DFT results

Calculations on orthorhombic Sr2CuO3 in Immm with DFT-PBEsol yield a ΔH_f of -2.3 eV per atom.

Calculations on the (010) surface of Li2CrO3 in Cc (8.4 Å film) with DFT-PBE yield a surface formation energy of 0.8 J m-2.

With DFT-PBEsol, we obtain for the (010) surface plane of orthorhombic Zn2NCl in Pna2_1 (10.9 Å film) a surface formation energy of 0.8 J m-2.

With DFT-PBEsol, we obtain for Ba3SrTa2O9 in P-3m1 a ΔH_f of -3.1 eV per atom.

With DFT-PBEsol, we obtain for tetragonal Cd2SeS in P-4m2 a largest normal-mode wavenumber at the simulation cell's Brillouin-zone center of 270.1 cm^-1 and a ΔH_mix relative to CdSe (F-43m) and CdS (F-43m) of 5.772 meV per atom.

With DFT-PBEsol, we obtain for the neutral Ga vacancy (site 2 of 6) in monoclinic Ga6PAs2Sb3 in Pm (24-atom cell) an average outward displacement of the defect's nearest neighbors of -0.343 Å and a maximum host-atom displacement of 0.404 Å.

With DFT-PBE, we obtain for the (111) surface plane of L12 PdPt3 (11.4 Å film) an average DOS within approximately ±0.2 eV of the Fermi level of 2.001 states/eV per atom.

Calculations on a neutral S vacancy (next to 3 In) in In3GaSe2S2 in P3m1 (32-atom cell) with PBEsol+D3 yield a computed widest gap in the density of states around E_F of 0.487 eV and a computed HOMO-LUMO gap of 0.487 eV.

Calculations on monoclinic PbSeO3 in P2_1/m with DFT (LDA) yield a computed smallest valence-to-conduction band gap at the same k-point of 2.625 eV. As measured, it has a band gap of 3.17 eV.

Calculations on TaNbN2 in Imm2 with DFT (LDA) yield a cell parameter a of 2.913 Å, a unit-cell parameter b of 5.693 Å and a c-axis length of 5.046 Å.

With MACE-MPA-0 (machine-learned potential), we obtain for rhombohedral LuInScAlO6 in R3 a bulk modulus B of 168 GPa.

Calculations on orthorhombic HfWO4 in Cmmm with PET-OMat-S (machine-learned potential) (remark: doubtful: it relaxed to a cell whose proportions differ from the given one's by over 8%) yield a frequency of the lowest Γ-point optical mode (negative values denote imaginary frequencies) of -367.0 cm^-1.

Calculations on a C atom occupying a N lattice site (site 1 of 2) in triclinic B4N2AsP in P1 (25% C) with LAK yield an average DOS within approximately ±0.4 eV of the Fermi level of 0.057 states/eV per atom.

With B3LYP, we obtain for monoclinic SiGeN2O in P2_1 (remark: doubtful: it includes the strain energy of another functional's geometry) a ΔH_mix relative to Si2N2O (Cmc21) and Ge2N2O (Cmc21) of 2.864 meV per atom.

With vdW-DF-cx, we obtain for cubic BN in F-43m (remark: doubtful: it includes the strain energy of another functional's geometry) a ΔH_f of -1.4 eV per atom. In the lab, it shows a formation enthalpy of -1.383 eV/atom (powder, 298.15 K, fluorine bomb calorimetry).

With DFT-PBE, we obtain for the (100) surface plane of orthorhombic In2AsSb in Pmn2_1 (4.5 Å film) a surface formation energy of 0.3 J m-2.

With DFT (LDA), we obtain for monoclinic WMo3Te6S2 in Pm a conduction-band effective mass of 0.61 m_e.

With DFT-PBE, we obtain for Ga2PAs in P3m1 a ΔH_f of -0.4 eV per atom.

Calculations on the (11-20) surface of CdZn4Se5 in R3m (8.1 Å film) with DFT-PBEsol yield an ionization potential (IP) of 5.7 eV.

Calculations on the (110) surface of AgCuIn6 in C2/m (11.7 Å film) with SevenNet-l3i5 (machine-learned potential) yield a surface formation energy of 0.3 J m-2.

Calculations on a neutral Se antisite on the S site in monoclinic GeSSe in C2 (36-atom cell, from the pure elements) with SevenNet-l3i5+D3(BJ) (machine-learned potential) yield a ΔE_f of 0.3 eV.

With DFT-PBEsol, we obtain for the neutral Zr vacancy in trigonal ZrTi2N3 in P-3m1 (24-atom cell) an average DOS within approximately ±0.4 eV of the Fermi level of 0.352 states/eV per atom.

Calculations on a W atom occupying a Ta lattice site (site 2 of 2) in monoclinic LaYTa2O8 in P2 (1 in 4) with MS2 yield a net spin magnetization integrated over the cell of 1 Bohr magnetons and a maximum site-projected spin moment of 0.729 Bohr magnetons.

Calculations on HfZr3Nb4N8 in P-6m2 with DFT-PBEsol yield a V/N of 11 A^3/atom.